[r2SCAN] P5Sb in P2_1/m: minimum nearest-neighbour distance = 2.181 Å
[r2SCAN] BrF4Li in I-4: cell length a = 6.428 Å, length of lattice vector c = 4.381 Å
[r2SCAN] gadolinium niobate (GdNbO4) in C2/c, Ti_Gd, substituted fraction x = 1/4: cell spin magnetic moment = 22 Bohr magnetons, maximum spin magnetic moment on a single atom = 6.749 Bohr magnetons
[PBEsol+D3] bismuth (Bi) in P6_3/mmc, neutral Bi_i, 32-atom supercell, elemental reference states (remark: doubtful: it includes the strain energy of another functional's geometry): energy of formation = 0.35 eV
[PBEsol+U] MnB2GeO6 in R-3, neutral Mn vacancy, 40-atom cell: cell spin magnetic moment = 13 Bohr magnetons, maximum spin magnetic moment on a single atom = 4.298 Bohr magnetons
[PET-OMAD-S (machine-learned potential)] rock-salt TaC in Fm-3m, (001) surface, 8.9 Å film: surface energy γ = 1.63 J m⁻²; vs experiment: TaC (phase not stated): mean surface energy = 1.29 J/m² (1373 K)
[LDA] SnGe7Se7Te in Pmm2, neutral Se vacancy (site 3 of 5), 32-atom cell: calculated energy gap between occupied and unoccupied states = 0.000 eV
[HSE06] scheelite-type lutetium orthovanadate in I4_1/a, Sn_V, substituted fraction x = 1/4: calculated widest gap in the density of states around EF = 3.488 eV, calculated energy gap between occupied and unoccupied states = 0.053 eV, cell spin magnetic moment = 1 Bohr magnetons, maximum spin magnetic moment on a single atom = 0.272 Bohr magnetons; vs experiment: undoped LuVO4 (I41/amd): band gap = 3.76 eV (optical absorption)
[r2SCAN] Cu2CdGeTe4 in I-42m, As substituting for Te, 1 in 16: energy of substitution = 0.61 eV
[LDA] S3Se3Ta2 in Pm (remark: doubtful: it includes the strain energy of another functional's geometry): formation energy = -0.88 eV per atom
[r2SCAN] PtS6SnTa in Cm, two-dimensional structure, 2 ML: vacuum work function = 5.32 eV
[LDA] GaIn4Mg5 in P4/mmm, Cd_In (site 2 of 2), substituted fraction x = 1/16 (remark: doubtful: it includes the strain energy of another functional's geometry): energy of substitution = -0.05 eV
[PET-OMAD-S (machine-learned potential)] Ga2Sc5Si in Fmmm, Nb_Sc (11-fold site), substituted fraction x = 1/20: energy of substitution = 0.66 eV
[r2SCAN] AlGaN3Sc in P6_3mc, C_N (next to 3 Al and 1 Sc), substituted fraction x = 1/18: energy of substitution = 3.97 eV
[PBEsol] Ca2SrZn2 in P4/mbm, Mg_Zn, substituted fraction x = 1/12: density of states within about 0.4 eV of the Fermi energy = 0.815 states/eV per atom
[LDA] Ge4ScZr in Amm2 (remark: doubtful: it includes the strain energy of another functional's geometry): formation energy = -0.70 eV per atom
[mBEEF] CSi7Sn2 in R3m, neutral C_Si (site 5 of 7), supercell size: 40 atoms: density of states within about 0.4 eV of the Fermi energy = 0.083 states/eV per atom
[PBEsol] Nb3O12Sn2Ta in P1: formation energy = -2.47 eV per atom
[LDA] AgZnIn in P3m1: density of states within about 0.4 eV of the Fermi energy = 0.317 states/eV per atom
[GAM] GaAl3N2P2 in P3m1, (11-20) surface, 5.2 Å film: ionization potential (IP) = 5.38 eV
[r2SCAN] (010)-oriented AgSe3Sn2 surface in Immm, d_slab = 5.7 Å: vacuum work function = 4.83 eV
[GW (G0W0@r2SCAN)] strontium nitride hydride (Sr2NH) in R-3m, (10-10) face, d_slab = 5.4 Å: calculated min. direct gap = 0.895 eV
[HSE06] AuPdSb4 in P4/mmm: calculated energy band gap = 0.00 eV
[HISS] (010)-oriented HgSSe2Zn2 surface in Cm, d_slab = 8.0 Å: electron affinity χ = 3.88 eV